Computed values

SCAN run on rhombohedral Al₄HgAs₄Se (R3m) finished: calculated energy gap = 1.35 eV
HSE06 hybrid DFT run on VRu3 (P63/mmc), +5.4% shear strain between [0001] and [11-20] finished: calculated energy gap = 0.00 eV
HSE06 hybrid DFT run on HgCu5 (Amm2) finished: calculated energy gap = 0.00 eV
HSE06+D3(BJ) run on C8H6BrN3O2 (P-1), at 1 GPa finished: calculated energy gap = 3.69 eV
rMS-RPBEl run on tetragonal CoAl₂Nb (I4/mmm), magnetic ordering: ferromagnetic finished: calculated energy gap = 0.00 eV
vdW-DF3-opt2 run on orthorhombic InPd₃Ag₃Sb (Imm2), under biaxial strain of -1.2% in the (010) plane finished: calculated energy gap = 0.00 eV
BLYP run on monoclinic TaCaBa₂O₆ (C2/m), under biaxial strain of +1% in the (001) plane finished: calculated energy gap = 0.00 eV
HSEsol run on monoclinic ordered Mg₀.₅Zn₀.₃₇₅Cd₀.₁₂₅S (C2) finished: calculated energy gap = 3.54 eV
WC run on tetragonal Pd₄MnW (P4/mmm) (remark: not the ground state) finished: calculated energy gap = 0.00 eV
PBEsol+DMFT run on monoclinic Co₃Pd₂Mn (C2/m) finished: calculated energy gap = 0.00 eV
MS-B86bl run on orthorhombic ScLuSi₂ (Amm2) finished: calculated energy gap = 0.00 eV
HISS run on orthorhombic Ag₂CoSc₃ (Cmmm), under biaxial strain of -1.2% in the (001) plane finished: calculated energy gap = 0.00 eV
optB88-vdW run on monoclinic Au₂Ag₃Pd₅Mg₂ (Cm), at 2.5 GPa finished: calculated energy gap = 0.00 eV
HSE06+D3(BJ) run on trigonal ordered AuGaSe₁.₇₅Te₀.₂₅ (P3m1), using the In₄Ga₄Se₇Te cell parameters finished: calculated energy gap = 0.00 eV
HSE06 hybrid DFT run on NaFeClBr3 (P1) finished: calculated energy gap = 3.29 eV
r2SCAN0 run on Bi4Ti3O12 (I4/mmm), at 5 GPa finished: calculated energy gap = 4.26 eV [expt.: Bi4Ti3O12 (orthorhombic layered perovskite (Aurivillius), Aea2) at ambient pressure: band gap = 3.33 eV (powder, UV-vis diffuse reflectance spectroscopy)]
HSE06@PBE run on orthorhombic sodium aurate (Cmcm), uniaxial [010] strain of +3%, laterally clamped finished: calculated energy gap = 2.87 eV
HSE06 hybrid DFT run on orthorhombic AlAgMg₂S₄ (Fmm2) finished: calculated energy gap = 3.55 eV
GW (G0W0@r2SCAN) run on triclinic Au₂HPSe₄ (P1) finished: calculated energy gap = 2.47 eV
evGW0@r2SCAN run on trigonal AlCuSc₂O₅ (P3m1), using the Sc₂CuGaO₅ cell parameters finished: calculated energy gap = 1.43 eV
revTPSS run on monoclinic NbZrSe₄ (P2/m) finished: calculated energy gap = 0.00 eV
HSE06 hybrid DFT run on cubic AlRhIrMg (F4̄3m), under biaxial strain of +3% in the (001) plane finished: calculated energy gap = 0.00 eV
evGW0@r2SCAN run on monoclinic bismuth disulfide (C2/m), uniaxially strained by -0.8% along [001] finished: calculated energy gap = 1.56 eV [expt.: unstrained BiS2 (C2/m): optical gap = 1.1 eV (at an unstated temperature, by UV-Vis-NIR spectroscopy)]
HSE06 hybrid DFT run on cubic ordered Ga₀.₅Al₀.₅Ni (Fm3̄m) finished: calculated energy gap = 0.00 eV